Computed values

Q: What does DFT-r2SCAN give for B₆PN₃Sb₂ (space group P3m1, No. 156)?
A: The V/N is 10.6 A^3/atom.

Task: estimate the CHGNet 0.3.0 (machine-learned potential) result for ZrPtAl (space group P6̄2m, No. 189).
Answer: V/N 18.0 A^3/atom

Q: What does SevenNet-l3i5 (machine-learned potential) give for FePt₆Ag (space group P4/mmm, No. 123)?
A: The V/N is 15.4 A^3/atom.

Q: What does DFT-r2SCAN give for La4PdAg3 (space group Pmm2) (+0.75% biaxial strain in the (001) plane)?
A: The V/N is 28.1 A^3/atom.

Q: What does MACE-MPA-0+D3(BJ) (machine-learned potential) give for NaS₂TaO₇ (space group Cmcm, No. 63)?
A: The V/N is 14.1 A^3/atom.

Task: estimate the CHGNet 0.3.0 (machine-learned potential) result for MgSnF₆ (space group R3̄, No. 148) (10 GPa).
Answer: V/N 11.3 A^3/atom

Task: estimate the PET-OMAD-S+D3(BJ) (machine-learned potential) result for C9H7N5 (space group P-1) (at 3 GPa).
Answer: V/N 8.4 A^3/atom
In experiments on C9H7N5 (P-1) at ambient pressure, the volume is 10.68 Å³/atom (293 K, diffraction).

Task: estimate the DFT (LDA) result for Cs₄RbKAs₂ (space group P6̄m2, No. 187).
Answer: V/N 39.5 A^3/atom

Q: What does PET-OMat-S (machine-learned potential) give for Zr₅Tl (space group Cmmm, No. 65)?
A: The V/N is 23.0 A^3/atom.

Q: What does PET-OMat-S (machine-learned potential) give for CdCN₂ (space group R3̄m, No. 166) (biaxially strained by -2.4% in the (0001) plane)?
A: The V/N is 13.3 A^3/atom.
Measurements on unstrained CdCN2 (R-3m) find a volume of 13.10 Å³/atom (diffraction).

Q: What does SevenNet-0 (machine-learned potential) give for Zn₄N (space group Pm3̄m, No. 221)?
A: The V/N is 13.4 A^3/atom.

Task: estimate the DFT-PBEsol result for monoclinic Cu₂SiS₃ (2.5 GPa).
Answer: V/N 16.6 A^3/atom

Task: estimate the r²SCAN+SOC result for Ti3Te (space group Pm-3n) (+2% uniaxial strain along [001]).
Answer: V/N 17.6 A^3/atom

Task: estimate the MEAM (force field) result for VNi (space group I4₁/amd, No. 141).
Answer: V/N 12.6 A^3/atom

Q: What does MACE-MPA-0 (machine-learned potential) give for ZnCu₂O₃ (space group Cmmm, No. 65)?
A: The V/N is 10.7 A^3/atom.

Task: estimate the DFT-PBEsol result for FeMnPtPd₂Ni₃ (space group Pm, No. 6) (1.5 GPa).
Answer: V/N 12.6 A^3/atom

Q: What does PBEsol+D3 give for BS (space group P3̄m1, No. 164)?
A: The V/N is 13.4 A^3/atom.

Task: estimate the DFT-r2SCAN result for CrNiGe (space group P63/mmc) (remark: not the ground state; doubtful).
Answer: V/N 13.0 A^3/atom

Task: estimate the MS0 result for KNa2AgO2 (space group I4/mmm).
Answer: V/N 17.4 A^3/atom

Q: What does rVV10 give for C4H4N8O2 (space group P21/c)?
A: The V/N is 9.9 A^3/atom.
In experiments on it, the volume is 10.03 Å³/atom (153 K, diffraction).

Q: What does SCAN give for Hg₂Cd₂S₃Se (space group Pmm2, No. 25)?
A: The V/N is 26.3 A^3/atom.

Q: What does N12 give for ZrMoWN₃ (space group Imm2, No. 44)?
A: The V/N is 11.0 A^3/atom.

Q: What does r²SCAN+D3(BJ) give for Hf₂Ti₂SnS₁₀ (space group C2/m, No. 12) (2 GPa)?
A: The V/N is 20.2 A^3/atom.

Q: What does DFT-HSE06 give for Ag₅Ga₃ (space group C2/m, No. 12)?
A: The V/N is 17.3 A^3/atom.